RuNi (P4/nmm) was studied in MACE-MPA-0 (machine-learned potential), where its formation energy equals 0.1 eV/atom. Within MACE-MPA-0 (machine-learned potential), YBiIn2O6 (P-6m2) (2 + 2 superlattice) is found to have a formation energy of -2.1 eV/atom. L12 TiPd3 (Pm-3m) was studied in DFT (LDA) (remark: doubtful: it includes the strain energy of another functional's geometry), where its formation energy equals -0.7 eV/atom. Experiment gives TiPd3 (P63/mmc) a formation enthalpy of -260 kJ/mol. Within RPA@r2SCAN, TiNbAl2 (P4/mmm, #123) (1/1 superlattice) is found to have a formation energy of -0.4 eV/atom. Within DFT (r2SCAN), BaMgPb (Pnma, #62) is found to have a formation energy of -0.6 eV/atom. Within hybrid DFT (HSE06), ordered Ba0.5Sr0.5NiZnSiGe (C222, #21) (1/1 superlattice) is found to have a formation energy of -0.4 eV/atom. NaPoSeS (P2/c, #13) (2/2 superlattice) was studied in DFT (r2SCAN), where its formation energy equals -0.6 eV/atom. Within hybrid DFT (HSE06), Zr2PtCo3Si2Ge2 (Pmm2, #25) (1/1 superlattice) is found to have a formation energy of -0.6 eV/atom. L12 NbCo3 was studied in hybrid DFT (HSE06) (remark: doubtful: it includes the strain energy of another functional's geometry), where its formation energy equals 0.3 eV/atom. When NbCo3 (phase not stated) is measured, the formation enthalpy is -14.1 kcal/mol (298 K). Within r2SCAN-L, VSn (P6/mmm) (remark: doubtful: it includes the strain energy of another functional's geometry) is found to have a formation energy of 0.0 eV/atom. Within DFT (r2SCAN), Ir4CoPtNi2 (P-4m2, #115) (1/1 superlattice) is found to have a formation energy of 0.1 eV/atom. FeNi2W (P4/mmm, #123) was studied in DFT-PBEsol, where its formation energy equals -0.1 eV/atom. InAlSe3 (R3m, #160) was studied in DFT (LDA) (remark: doubtful: it includes the strain energy of another functional's geometry), where its formation energy equals -0.7 eV/atom. Nb2S (P4/nmm, #129) was studied in rVV10, where its formation energy equals -0.7 eV/atom. CsKCAs2 (Cm) (1 + 1 superlattice) was studied in hybrid DFT (HSE06), where its formation energy equals 0.0 eV/atom. LaRh2Si2O (I4/mmm, #139) was studied in SCAN (remark: doubtful: it includes the strain energy of another functional's geometry), where its formation energy equals -1.6 eV/atom. Within r2SCAN-L, Nb6CoRh (P-4m2, #115) (2/2 superlattice) (remark: doubtful: it includes the strain energy of another functional's geometry) is found to have a formation energy of -0.2 eV/atom. Na2SrSeS (P-3m1, #164) (2/2 superlattice) was studied in DFT-PBEsol, where its formation energy equals -1.5 eV/atom. Within PET-OMAD-S (machine-learned potential), ordered Hf0.5Zr0.5GaSn2 (Cmme, #67) (2/2 superlattice) is found to have a formation energy of -0.3 eV/atom. ordered MnFe2Si0.5Ge0.5 (P4/mmm, #123) (1/1 superlattice) was studied in PET-OMat-S (machine-learned potential), where its formation energy equals -0.2 eV/atom. Within DFT (r2SCAN), FeB-type zirconium monogermanide is found to have a formation energy of -0.9 eV/atom. SrAuPb2 (Cmcm) was studied in DFT-PBEsol, where its formation energy equals -0.4 eV/atom. Within PET-OMat-S (machine-learned potential), TaVMo2Mn2Ge2 (P-4m2) (1 + 1 superlattice) is found to have a formation energy of -0.1 eV/atom. Within DFT (r2SCAN), CsK2Au3As2 (R-3m, #166) is found to have a formation energy of -0.6 eV/atom. germanium diselenide (I-42d, #122) was studied in DFT-PBEsol, where its formation energy equals -0.2 eV/atom. In experiments on GeSe2 (phase not stated), the formation enthalpy is -90 kJ/mol, or -0.311 eV/atom (298 K). Within DFT (r2SCAN), Ba2Au2In (Immm, #71) is found to have a formation energy of -0.7 eV/atom. YCu3AsP (P-3m1, #164) (2/2 superlattice) was studied in SCAN (remark: doubtful: it includes the strain energy of another functional's geometry), where its formation energy equals -0.6 eV/atom. Zr3Sn (P6_3/mmc, #194) was studied in DFT (r2SCAN), where its formation energy equals -0.4 eV/atom. Within PET-OMat-S (machine-learned potential), HfZrNi2Au2Si4 (P-4m2) (2 + 2 superlattice) is found to have a formation energy of -0.5 eV/atom. ordered Fe3Si0.5Ge0.5 (Pm-3, #200) (1/1 superlattice) was studied in hybrid DFT (HSE06) (remark: doubtful), where its formation energy equals -0.2 eV/atom. delafossite copper scandium oxide (R-3m, #166) was studied in MACE-MPA-0+D3(BJ) (machine-learned potential), where its formation energy equals -2.5 eV/atom. Ge4SPoTe2 (Fmm2, #42) was studied in DFT-PBEsol, where its formation energy equals -0.1 eV/atom.